DFT results

fluorite-type PtSn₂ (Fm3̄m, cubic) by PBEsol -> density of states within about 0.2 eV of the Fermi level 0.347 states/eV per atom, mean Fermi velocity 8.807 10⁵ m/s
PtPd₂GaAl₂ (Cmmm, orthorhombic) by PBE -> volume 14.8 Å³ per atom
PdNi₃Ge₄ (Pm, monoclinic), uniaxial strain ε = +3% along [010] by PBE -> density of states within about 0.2 eV of the Fermi level 0.336 states/eV per atom, energy relative to the unstrained cell 3.669 meV/atom, uniaxial stress, positive in tension 2.605 GPa
HfZr3O8 (I-42m), +2% uniaxial strain along [110], other dimensions held by PET-MAD-S 1.6 (machine-learned potential) -> energy relative to the unstrained cell 5.355 meV/atom, uniaxial stress, positive in tension 7.300 GPa
PbGeCS (P3m1) by LDA -> volume 18.0 Å³ per atom
ScIn3O6 (R3), -0.8% biaxial strain in the (0001) plane by PBE (remark: doubtful) -> hole mass (harmonic mean over directions) 2.093 m_e
Al6Se7 (P21/m), -1% biaxial strain in the (100) plane by PBE -> longest distance from Se to its first shell of neighbours 2.733 Å, strain normal to the (100) plane 0.610 %
WMoS₂Se₂ (Cm, monoclinic), uniaxial strain ε = +0.8% along [010] by HSE06@PBE -> calculated smallest direct gap 1.822 eV [experiment: WMoS2Se2 (alloy, P63/mmc): optical gap = 1.74 eV (nanostructure, UV-Vis absorbance)]
MoAsI (P6̄m2, hexagonal), pressurized to 1.5 GPa by LDA -> calculated band gap 0.00 eV
Ta₂NbCN₂ (Cm, monoclinic) by PW91 (remark: doubtful: it includes the strain energy of another functional's geometry) -> energy of formation -0.87 eV per atom
ordered Mg₀.₅Zn₀.₅O (P3m1, trigonal), ordered P3m1 structure with 38% unlike-atom pairs by r2SCAN (remark: doubtful: it includes the strain energy of another functional's geometry) -> energy of formation -2.29 eV per atom
HfTa₂W₄N₇ (C2/m, monoclinic) by PBE -> density 14.90 g/cm³, mean distance to the nearest neighbour 2.153 Å, lattice constant a 10.33 Å, lattice constant b 2.967 Å, lattice constant c 10.13 Å, β of the conventional cell 99.55 °
ordered AlP₀.₅Sb₀.₅ (R3m, rhombohedral) by PBE+D3(BJ) -> hole mass (harmonic mean over directions) 0.231 m_e
Bi₃InS₃Se₃ (R3m, rhombohedral), +1% (001) biaxial strain by PBE0 -> calculated band gap 1.49 eV
LaLuAl2O6 (Imm2) by PBEsol (remark: without LO-TO splitting) -> top optical phonon 746 cm⁻¹
MoPAs (Cm, monoclinic), uniaxial strain ε = +0.8% along [100] by PBEsol -> volume 15.5 Å³ per atom
LiBiTeO₆ (Imma, orthorhombic), +1% (001) biaxial strain by PBEsol (remark: doubtful: the gap is so narrow that the bands may be inverted) -> mean electron mass 0.39 electron masses
ZrTe₂I₂, sheet by LDA -> ionization potential 5.57 eV
ReMoTe₄ (P6̄m2, hexagonal) by rev-vdW-DF2 -> density of states within about 0.2 eV of the Fermi level 0.616 states/eV per atom, spin polarisation near the Fermi level 16.41 %, largest spin moment on one atom 0.374 μB
TiAl2 (Cmmm) by RPBE -> density of states within about 0.2 eV of the Fermi level 0.446 states/eV per atom
Pb₃HfSnO₇ (I4mm, tetragonal) by rSCAN (remark: doubtful: it includes the strain energy of another functional's geometry) -> energy of formation -2.07 eV per atom
La₃MnAl₂O₉ (P4/mmm, tetragonal) by PBEsol (remark: doubtful) -> density of states within about 0.4 eV of the Fermi level 0.089 states/eV per atom, spin polarisation near the Fermi level 5.09 %
ordered Ga₀.₅Al₀.₅As (Cm, monoclinic) by LDA (remark: doubtful: it includes the strain energy of another functional's geometry) -> energy relative to the Cm order -0.464 meV/atom
WVMo₂O₈ (Pmmm, orthorhombic) by PBE -> net moment 0.06 μB per atom